Formula, Symmetry, Case, Theory, Remark, Formation enthalpy [eV/atom], experimental value
HfWSn2Si4O16, #115, -, PBEsol, -, -2.42, -
ordered PtGe0.5Si0.5, #51, -, RPBE, doubtful: it includes the strain energy of another functional's geometry, -0.45, -
Li4AgCuSb2, #160, -, PBE, -, -0.44, -
B1 hafnium nitride, -, -, PBE, -, -1.75, "formation enthalpy = -88.2 kcal/mol (B1, 298 K)"
ordered Sc0.25Ga0.75N, #221, -, PBEsol, -, -0.59, -
ThWB4, Cmmm, -, PET-MAD-S 1.6 (machine-learned potential), -, -0.61, -
YInScAlN4, #8, -, LDA, -, -1.36, -
ordered In0.8Ga0.2Sb, #44, -, WC, doubtful: it includes the strain energy of another functional's geometry, -0.08, -
ordered W0.75Mo0.25B2, #156, -, RPBE, -, -0.36, -
Sr2LaTaAs4, C2/m, -, PET-MAD-S 1.6 (machine-learned potential), -, -1.18, -
ordered W0.25Mo0.75Te2, #6, -, PBE+D3(BJ), -, -0.21, -
γ′-Cu3Al, -, -, PBE, -, -0.19, "Cu3Al (phase not stated): formation enthalpy = -16.8 kcal/mol, or -0.182 eV/atom (298 K)"
RbSb2S4, #2, -, PBE, -, -0.52, -
ordered Ta0.8Nb0.2C, #166, -, SCAN, doubtful: it includes the strain energy of another functional's geometry, -0.61, -
Sn6Ge3PbSi2, C2, -, PET-OMat-S (machine-learned potential), -, 0.12, -
ordered GeS0.5Se0.5, #11, -, optB86b-vdW, -, -0.36, -
bismuth chromite (BiCrO3), #155, -, r2SCAN+rVV10, doubtful: it includes the strain energy of another functional's geometry, -1.70, -
Fe3CoNi4B4, Amm2, -, LAK, doubtful: it includes the strain energy of another functional's geometry, -0.11, -
Na8TeSeO10, P1, -, PBE, -, -1.43, -
Mn4Co3IrSi4, Pm, -, r2SCAN+rVV10, doubtful: it includes the strain energy of another functional's geometry, -0.48, -
WSSe, R3m, -, rSCAN, doubtful: it includes the strain energy of another functional's geometry, -0.74, -
ordered CsBr0.5Cl0.5, #166, -, LAK, doubtful: it includes the strain energy of another functional's geometry, -2.23, -
ordered Hf0.5Ti0.5SSe, #6, "freestanding sheet, 1 layer", PBE, doubtful: it includes the strain energy of another functional's geometry, -1.32, -
ordered ReMoS2.5Se1.5, #6, -, PET-OMat-S (machine-learned potential), doubtful: it includes the strain energy of another functional's geometry, -0.52, -
TaMn2Al, #225, -, PBEsol, -, -0.31, -
ordered PbS0.75Se0.25, #166, -, PBEsol, -, -0.56, -
ordered AgSbSe1.75S0.25, #160, -, PBEsol, -, -0.18, -
MoB, I41/amd, -, PET-MAD-S 1.6 (machine-learned potential), -, -0.53, formation enthalpy = -104 kJ/mol (at 298 K)
silver copper sulfide (AgCuS), #63, -, PBEsol, -, -0.10, -
Zn3Tl3AlGa2O12, Cm, -, PBE, -, -1.39, -
ordered NdAl0.5Ga0.5O3, #148, -, MACE-MPA-0 (machine-learned potential), -, -3.09, -
La4Ru2MnFeSi4, I-42m, -, MACE-MPA-0 (machine-learned potential), -, -0.66, -